Computed values

Compound; Symmetry; lab value; Theory; Atomic volume [Å³ per atom]
LiMgIn2; I4/mmm; -; DFT-r2SCAN; 21
Y₂HTe₂; P6̄m2, hexagonal; -; DFT (LDA); 22
Rb₂NaBiF₆; P2₁/c, monoclinic; Rb2NaBiF6 (Fm-3m): volume = 18.24 Å³/atom (diffraction); DFT-r2SCAN; 18
K₂TlCl₃; Cmmm, orthorhombic; -; r2SCAN+rVV10; 26